Calculated properties

Task: estimate the r2SCAN+rVV10 result for CuCl2 (space group C2/c).
Answer: mean atomic volume 20.3 Å³ per atom
Measurements on CuCl2 (C2/m) find a volume of 21.92 Å³/atom (diffraction).

Q: What does r²SCAN give for Sb2SeS2 (space group P2_1)?
A: The mass per unit volume is 4.17 g/cm3, the signed distance to the hull of all other phases (positive above) is 27 meV per atom and the cohesive energy is 2.98 eV/atom.

Task: estimate the HSE06 result for KSnF5 (space group P4/mmm).
Answer: calculated direct band gap 6.75 eV

Task: estimate the r2SCAN+U result for LaCu3Fe4O12 (space group Im-3).
Answer: magnetization M 0.00 μB/atom

Q: What does r2SCAN+rVV10 give for GdTe2O5Cl (space group I4/mmm)?
A: The calculated band gap is 3.20 eV.

Task: estimate the r2SCANh result for LiMo2O5(AsO4) (space group Pmmn).
Answer: calculated band gap 4.06 eV

Task: estimate the PBE result for orthorhombic YMnO3 (space group Pnma).
Answer: E_form -2.64 eV/atom

Q: What does r2SCAN, from the Fermi surface give for TlPd2Te3 (space group P-3m1)?
A: The mean free-carrier plasma frequency ω_pl is 0.96 eV.